DFT results

| Crystal | Symmetry | Case | Functional | Remark | Result | measured |
|---|---|---|---|---|---|---|
| Ti₂Ge (titanium germanide) | P6̄2m, hexagonal | - | r²SCAN | - | 300 K lattice-scattering resistivity in the basal plane 93.12 μΩ·cm; phonon-limited electrical resistivity ρc at 300 K 16.34 μΩ·cm; electron-phonon coupling strength λ 0.228; 300 K electron mean free path 6.756 nm | - |
| NaInS₂ (sodium indium sulfide) | I4̄2d, tetragonal | - | r²SCAN | without LO-TO splitting | top zone-centre optical mode 334 cm^-1 | NaInS2 (rhombohedral layered, R-3m): highest zone-centre phonon = 293 cm⁻¹ (film, 300 K, Raman) |
| VMo intermetallic | Cmm2, orthorhombic | - | DFT-LDA | - | electronic density of states near the Fermi level (within about 0.2 eV) 0.841 states/eV per atom | - |
| Mg₃SnS₄ (magnesium tin sulfide) | P4/mmm, tetragonal | - | r²SCAN | - | lowest zone-centre optic mode frequency (negative when imaginary) 70.04 cm^-1 | - |
| KF (potassium fluoride) | Fm3̄m, cubic | biaxially strained by -1.6% in the (111) plane | HSE | - | unit-cell parameter a 5.346 Å; mass density 2.528 g/cm3; mean nearest-neighbour distance 2.673 Å; smallest first-neighbour distance of fluorine 2.673 Å; distance from F to its farthest first-shell neighbor 2.673 Å; strain component in the direction normal to (111) 1.388 % | unstrained KF (Fm-3m): density = 2.505 g/cm³; unstrained KF (rock salt, Fm-3m): a = 5.351 Å |
| Cl1 P1 Sr2 | R3̄m, rhombohedral | - | PET-OMat-S (machine-learned potential) | - | incompressibility 30 GPa | - |
| NaLiCdSnS3Se | P1 | - | PBEsol+D3 | doubtful | hole effective mass (harmonic mean over directions) 1.586 m₀ | - |
| Ca₂LaSc intermetallic | P4mm, tetragonal | - | GGA-PBEsol | - | electronic density of states near the Fermi level (within about 0.2 eV) 1.236 states/eV per atom; Voigt–Reuss–Hill shear modulus 13.86 GPa; VRH Young's modulus 35.15 GPa; elastic stiffness constant C11 48.70 GPa; elastic stiffness constant C12 3.24 GPa; elastic stiffness constant C13 22.63 GPa | - |
| Br5 Ga1 H2 | P1, triclinic | - | optB88-vdW | - | calculated lowest direct bandgap 2.866 eV | - |
| LaPdGe (lanthanum palladium germanide) | I4₁md, tetragonal | - | HSE | - | enthalpy of formation -1.08 eV/atom | - |
| MgYAu₂Cd₂ intermetallic | P3̄m1, trigonal | biaxially strained by +1.5% in the (0001) plane | HSE | - | electronic density of states near the Fermi level (within about 0.2 eV) 0.401 states/eV per atom; energy relative to the unstrained structure 5.790 meV per atom; half-trace of the in-plane stress tensor (compression negative) 2.817 GPa | - |
| TiPtCuAl intermetallic | F4̄3m, cubic | at the lattice parameters of TiNiCuAl | r²SCAN+rVV10 | - | electronic density of states near the Fermi level (within about 0.2 eV) 0.295 states/eV per atom; average Fermi velocity 2.566 10⁵ m/s | - |